Formula & Symmetry & Method & Remark & Result & expt. \\
\hline
cubic W₃Nb & Pm-3m, No. 221 & LDA & doubtful: the cell is unstable against strain in DFT & C11 -17.22 GPa; C12 419.1 GPa; C44 -176.8 GPa & - \\
rhombohedral perovskite lanthanum aluminum oxide & - & GGA-PBEsol & doubtful: the cell is unstable against strain in DFT & C11 265.0 GPa; C12 219.4 GPa; C13 97.05 GPa; C33 407.6 GPa; C44 88.31 GPa & C11 = 337 GPa (Brillouin scattering and ultrasound), C12 = 151 GPa (Brillouin scattering and ultrasound), C13 = 93 GPa (Brillouin scattering and ultrasound), C33 = 411 GPa (Brillouin scattering and ultrasound), C44 = 121 GPa (Brillouin scattering and ultrasound) \\
Ni2AgSi & Fm-3m & PET-OMat-S (machine-learned potential) & - & C11 167.1 GPa; C12 167.9 GPa; C44 -14.22 GPa & - \\
tetragonal ZrAgCuAl & P4mm, No. 99 & SevenNet-0 (machine-learned potential) & - & C11 86.90 GPa; C12 89.20 GPa; C13 87.02 GPa; C33 129.5 GPa; C44 49.20 GPa & - \\
BeH2 & P42/mnm & PET-OMAD-S (machine-learned potential) & - & C11 100.2 GPa; C12 101.7 GPa; C13 56.32 GPa; C33 228.5 GPa; C44 50.92 GPa & - \\
tetragonal TaWAl₄ & P4/mmm, No. 123 & r²SCAN & doubtful: the cell is unstable against strain in DFT & C11 115.0 GPa; C12 212.6 GPa; C13 120.2 GPa; C33 217.6 GPa; C44 138.8 GPa & - \\
cubic NiRu₂Al & F-43m, No. 216 & r²SCAN & doubtful: the cell is unstable against strain in DFT & C11 136.6 GPa; C12 290.7 GPa; C44 100.4 GPa & - \\
rhombohedral NaPCO & R3m, No. 160 & GGA-PBEsol & doubtful: the cell is unstable against strain in DFT & C11 10.46 GPa; C12 5.05 GPa; C13 11.41 GPa; C33 41.24 GPa; C44 -19.44 GPa & - \\